First-principles data

According to SevenNet-l3i5 (machine-learned potential), neutral Pd_i in cubic palladium [Fm-3m] (27-atom simulation cell, with respect to the elemental phases) has a formation energy of 4.58 eV.
According to LDA, the (100) surface plane of tetragonal Ge5Si [I-4m2] (hydrogen-terminated film, 4.0 Å thick) has a calculated smallest direct gap of 2.129 eV.
At the PBEsol level, the (010) surface plane of monoclinic B2FeNi [P21/m] (d_slab = 4.5 Å) (remark: doubtful) shows a surface energy of 3.33 J/m².
At the EAM (force field) level, tetragonal gold [I4/mmm] shows a volume of 16.9 Å³ per atom. Experimentally, Au (Fm-3m) has a volume of 16.88 Å³/atom (293 K, diffraction).
At the WC level, the (001) surface plane of AlBMo MAB phase [Cmcm] (d_slab = 10.8 Å) shows a work function of 4.14 eV.
According to HSE06+D3(BJ), Ca16SCl31 [R3m] has a calculated widest gap near the Fermi level of 4.614 eV, a calculated gap between filled and empty levels of 1.716 eV and a largest spin moment on one atom of 0.494 μB.
At the PBE level, the (010) surface plane of orthorhombic HfO4Sr2 [Pbam] (d_slab = 15.5 Å) shows a mean distance to the nearest neighbour of 2.204 Å, a distance between the film's outermost nuclei of 14.00 Å and a shortest distance between two atoms of 2.054 Å.
According to rev-vdW-DF2, the (11-20) surface plane of rhombohedral aluminum carbide [R-3m] (d_slab = 6.7 Å) (remark: doubtful: it includes the strain energy of another functional's geometry) has a surface energy of 2.03 J/m².
At the PBEsol level, the (110) surface plane of cubic AuLi3 [Fm-3m] (d_slab = 13.2 Å) shows a mean distance to the nearest neighbour of 2.674 Å, a distance between the film's outermost nuclei of 11.76 Å and a shortest distance between two atoms of 2.629 Å.
At the HSE06 level, a 2D sheet of monoclinic MoSe3TeW [C2/m] (layer count 1) shows a calculated smallest direct gap of 1.773 eV.
At the SevenNet-l3i5 (machine-learned potential) level, the (11-20) surface plane of NiAs-type chromium antimonide (d_slab = 4.0 Å) shows a surface energy of 0.63 J/m².
According to optB86b-vdW, 3R-MoSSe (remark: doubtful: it includes the strain energy of another functional's geometry) has a formation energy of -0.86 eV per atom.
According to PBEsol, the (010) surface plane of orthorhombic CoGeNiSi [Pmn21] (d_slab = 10.5 Å) has a density of states within about 0.2 eV of the Fermi level of 0.680 states/eV per atom.
At the PBE level, the (100) surface of ZrO2 [P42/nmc] (3.6 Å film) shows a calculated smallest direct gap of 3.694 eV. Experiment gives ZrO2 (tetragonal, P42/nmc) a smallest direct gap of 5.87 eV (film, nanostructure, 5 nm layers in Al2O3 nanolaminate, Al2O3 absorption subtracted, optical transmission and reflection).
At the LDA level, Te_I (next to 2 Cd) in orthorhombic Br2CdI2Mg [Pmm2] (substitution level 1/8) (remark: doubtful) shows a net spin moment of the cell of 0.268 μB and a largest spin moment on one atom of 0.203 μB.
At the revPBE level, the (010) surface plane of orthorhombic MoTi [Cmmm] (d_slab = 11.6 Å) shows a density of states within about 0.2 eV of the Fermi level of 1.243 states/eV per atom.
According to r2SCAN+D3(BJ), a 2D sheet of monoclinic Sb4SeTe5 [C2/m] (layer count 1) has a calculated smallest direct gap of 0.992 eV.
According to HSE06, the (100) surface of KLaTiO4 [P4/nmm] (5.7 Å film) has a calculated band gap of 3.85 eV. When bulk KLaTiO4 (P4/nmm) is measured, the band gap is 4.09 eV (powder).
At the PBE level, B_Si (site 4 of 7) in monoclinic GeSi7Sn2 [Cm] (dopant: B, 3.57%) shows a calculated widest gap near the Fermi level of 0.312 eV and a calculated gap between filled and empty levels of 0.000 eV.
According to PBE, a neutral Ti vacancy (site 1 of 3) in TaTi3Si2Ge2 [Pmmm] (32-atom cell, from the pure elements) has a formation energy of 1.59 eV.
According to HSE06@PBE, the (110) surface plane of tetragonal tin dioxide [I-42d] (d_slab = 6.2 Å) has an ionization energy of 9.01 eV. Measurements on SnO2 (P42/mnm) find an ionisation energy of 7.9 eV (valence band maximum relative to vacuum).
At the r2SCAN level, neutral Ga_In (site 4 of 4) in monoclinic As3Ga2In4P3 [Cm] (36-atom simulation cell, with respect to the elemental phases) shows a formation energy of -0.24 eV.
According to PBE, the (100) surface plane of orthorhombic Al2Ti [Cmmm] (d_slab = 5.9 Å) has a surface energy of 1.73 J/m².
According to PBEsol, Sb substituting for Te (next to 3 Ge and 3 Sn) in Sn2GeSeTe2 [P3m1] (1 in 8) has a lattice constant a of 4.225 Å, a lattice constant c of 10.73 Å, a mean distance from the doped site to its 6 nearest neighbours of 2.984 Å and a change in volume per atom of -1.009 %.